compound & symmetry & case & measured & theory & remark & result \\
\hline
Li2Ti2VN5 & Cm & - & - & r2SCAN & - & magnetization M 0.00 μ_B/atom \\
tetragonal Fe$_2$Ti$_4$N$_3$ (iron titanium nitride) & P4/mmm, #123 & - & - & PBEsol & - & average volume per atom 10.2 Å3/atom \\
orthorhombic RbOCN & Pbcm, #57 & - & - & r2SCAN+rVV10 & - & theoretical density 3.02 g/cm3; E$_{hull}$ (compound itself excluded from the hull) -7 meV atom⁻¹; cohesive energy of the solid 5.16 eV per atom \\
monoclinic Ca$_3$SnO$_4$ (calcium tin oxide) & P2$_1$/m, #11 & - & - & r2SCAN & - & theoretical minimum direct energy gap 1.73 eV \\
orthorhombic Ca$_2$MoO$_4$ (calcium molybdenum oxide) & Pbam, #55 & - & - & r2SCAN & - & maximum local magnetic moment 1.08 Bohr magnetons; saturation magnetization 0.26 T; E(lowest non-FM order) − E(FM) 3.5 meV per magnetic atom \\
monoclinic Hg$_2$MnF$_6$ (mercury manganese fluoride) & P2/c, #13 & - & - & r2SCAN+U+rVV10 & - & average volume per atom 13.4 Å3/atom \\
cubic Ni$_3$Se$_4$ (nickel selenide) & Fd$\bar{3}$m, #227 & - & density 6.65 g/cm³ (trüstedtite) & r2SCAN & - & theoretical density 6.64 g/cm3; E$_{hull}$ (compound itself excluded from the hull) -28 meV atom⁻¹; cohesive energy of the solid 3.81 eV per atom; density of states at the Fermi level 0.51 per eV per atom \\
LiTi9Co2C9 & P4/mmm & double counting: fixed, bands: pbesol, kelvin: 600 & - & PBEsol+DMFT at 600 K with a fixed double counting, paramagnetic & - & paramagnetic DMFT band gap 0.0 eV; DFT+DMFT mass enhancement factor 2.08; Sommerfeld constant per formula unit calculated within DMFT 54.9 mJ/(mol K²); DMFT long-time local moment along one axis in the paramagnetic state, maximum over sites 0.95 Bohr magnetons; maximum DMFT instantaneous local moment √⟨m_z²⟩ 1.61 Bohr magnetons \\
triclinic Hf$_3$S$_5$ (hafnium sulfide) & P$\bar{1}$, #2 & - & - & r2SCAN+rVV10 & - & formation enthalpy -1.80 eV per atom \\
rhombohedral intermetallic CaNdNi$_6$ & R$\bar{3}$m, #166 & - & - & r2SCAN & 4f levels left out & theoretical VBM–CBM gap 0.00 eV \\
Y2Pt3Ge3 & Im-3m & - & - & r2SCAN & - & theoretical VBM–CBM gap 0.00 eV \\
YFe3Si2 & P63/mmc & - & - & r2SCAN & - & theoretical density 5.78 g/cm3; E$_{hull}$ (compound itself excluded from the hull) -10 meV atom⁻¹; cohesive energy of the solid 5.07 eV per atom; density of states at the Fermi level 0.45 per eV per atom \\
rhombohedral Y$_2$SeF$_4$ & R$\bar{3}$m, #166 & - & - & r2SCAN+rVV10 & - & average volume per atom 14.2 Å3/atom \\
triclinic MgHg$_3$O$_4$ (magnesium mercury oxide) & P$\bar{1}$, #2 & - & - & r2SCAN+rVV10 & - & average volume per atom 14.5 Å3/atom \\
ZnRh2O5 & Cmcm & - & - & r2SCAN & - & magnetization M 0.00 μ_B/atom \\
wurtzite InSb & - & - & InSb (F-43m): cohesive energy 523 kJ/mol (298 K, enthalpy of atomization at 25 C); InSb (cubic, F-43m): density 5.78 g/cm³ & r2SCAN+rVV10 & - & theoretical density 5.67 g/cm3; cohesive energy of the solid 2.91 eV per atom \\
monoclinic CaZr$_5$C$_3$ (calcium zirconium carbide) & P2$_1$/m, #11 & - & - & r2SCAN & - & average volume per atom 18.9 Å3/atom \\
semi-Heusler MnCuSb & - & reaction: uptake_N2 & - & the RPA on a reaction (on r2SCAN's orbitals, with some energies from r2SCAN) & from its rivals & RPA energy released on N$_2$ uptake 0.51 eV per molecule \\
SrTl2 & P63/mmc & - & - & the RPA on formation and cohesion (on r2SCAN's orbitals) & - & formation energy E$_f$ at the RPA level -0.35 eV per atom; RPA atomization energy per atom 2.34 eV per atom \\
tetragonal Li$_2$BeCl$_4$ (lithium beryllium chloride) & I$\bar{4}$, #82 & - & - & r2SCAN & - & magnetization M 0.00 μ_B/atom \\
monoclinic C$_6$ON$_4$Se$_4$ & Cm, #8 & - & - & G0W0@r2SCAN, before the exciton & - & theoretical E$_g$ (G0W0, no excitonic correction) 1.96 eV \\
triclinic Ag$_2$S$_2$O$_5$ & P1, #1 & - & - & r2SCAN+rVV10 & - & average volume per atom 13.8 Å3/atom \\
Ti3PtP2 & Pmma & - & - & r2SCAN+rVV10 & - & average volume per atom 15.7 Å3/atom \\
Mg2CrH8 & I-42m & - & - & r2SCAN & - & average volume per atom 7.5 Å3/atom \\
monoclinic intermetallic Fe$_7$Al & C2/m, #12 & (100) facet & - & r2SCAN & - & E$_{vac}$ − E$_F$ 3.90 eV \\
rhombohedral HgInSb$_2$ (mercury indium antimonide) & R$\bar{3}$m, #166 & - & - & r2SCAN+rVV10 & - & theoretical density 8.61 g/cm3; E$_{hull}$ (compound itself excluded from the hull) 162 meV atom⁻¹; cohesive energy of the solid 2.18 eV per atom; density of states at the Fermi level 0.56 per eV per atom \\
monoclinic Ga$_2$Si (gallium silicide) & C2, #5 & - & - & r2SCAN & - & theoretical density 4.64 g/cm3; E$_{hull}$ (compound itself excluded from the hull) 68 meV atom⁻¹; cohesive energy of the solid 3.38 eV per atom; density of states at the Fermi level 0.18 per eV per atom \\
Sc2W & P-3 & - & - & r2SCAN & - & formation enthalpy 0.09 eV per atom \\
rock-salt GeSe & Fm$\bar{3}$m, #225 & (210) facet & - & PBEsol & perhaps lowered by a distortion & specific surface energy 0.33 J/m^2 \\
omega-Zr & - & no spin & Zr (Im-3m): volume 23.72 Å³/atom (diffraction) & r2SCAN & - & average volume per atom 23.1 Å3/atom \\
tetragonal V$_3$Fe$_2$C$_2$ (vanadium iron carbide) & I4/mmm, #139 & - & - & PBEsol & - & average volume per atom 9.9 Å3/atom \\
Ge-fresnoite (Ba$_2$TiGe$_2$O$_8$) & P4bm, #100 & - & - & r2SCAN & - & formation enthalpy -2.69 eV per atom \\